Simulation summary

Task: estimate the r2SCAN+U result for CaMo2O4 in Fd-3m, #227.
Answer: compression modulus 148 GPa

Task: estimate the r2SCAN+U result for CaV2O4 in P-1.
Answer: compression modulus 122 GPa

Q: What does r²SCAN give for YFeCoSi2 in I-4m2?
A: The compression modulus is 122 GPa.

Q: What does r2SCAN+U give for Pt7VO16 in C2/m, #12?
A: The compression modulus is 239 GPa.

Q: What does r²SCAN give for Li5Zn2Ni3In5O15 in Cm?
A: The compression modulus is 128 GPa.

Task: estimate the r²SCAN result for ZnAl3SiN5 in P2221, #17.
Answer: compression modulus 214 GPa

Q: What does r2SCAN+rVV10 give for Bi2SbAsO8 in P21, #4?
A: The compression modulus is 125 GPa.

Q: What does r²SCAN give for LaZnAl3 in I4mm?
A: The compression modulus is 77 GPa.

Task: estimate the r²SCAN result for FeCo2Be in Fm-3m, #225.
Answer: compression modulus 196 GPa

Task: estimate the r²SCAN result for delafossite CuRhO2 in R-3m, #166.
Answer: compression modulus 184 GPa

Task: estimate the r²SCAN result for CsHgAlTe3 in C2/c, #15.
Answer: compression modulus 22 GPa

Q: What does PBEsol give for LiGaTiSiO6 in Cm, #8?
A: The compression modulus is 172 GPa.

Q: What does r²SCAN give for ordered Mg0.5Zn0.5O in P4/nmm, #129?
A: The compression modulus is 179 GPa.

Task: estimate the r²SCAN result for Cs4MgBi2 in I4/mcm, #140.
Answer: compression modulus 9 GPa

Q: What does r2SCAN+U give for AlV3O9 in C2/c, #15?
A: The compression modulus is 49 GPa.

Task: estimate the r²SCAN result for La4O2NTe2F in C222.
Answer: compression modulus 67 GPa

Task: estimate the r²SCAN result for ordered Zn2Ga0.5Al0.5 in P-3m1, #164.
Answer: compression modulus 85 GPa

Q: What does r2SCAN+U give for CuNbO3 in R3c, #161?
A: The compression modulus is 171 GPa.

Q: What does r²SCAN give for Nb2Ge in Pnma, #62?
A: The compression modulus is 188 GPa.

Task: estimate the r²SCAN result for K2C8Br in R-3m, #166.
Answer: compression modulus 68 GPa

Task: estimate the r²SCAN result for TaMo3 in Imma, #74.
Answer: compression modulus 257 GPa

Task: estimate the r2SCAN+U result for Ca5VO6 in C2/m, #12.
Answer: compression modulus 125 GPa

Experiment gives CsH (Fm-3m) a bulk modulus of 8 GPa (powder, high-pressure X-ray diffraction).
Q: What does r²SCAN give for rock-salt CsH in Fm-3m?
A: The compression modulus is 10 GPa.

Task: estimate the r²SCAN result for PbGeO4 in I41/a, #88.
Answer: compression modulus 155 GPa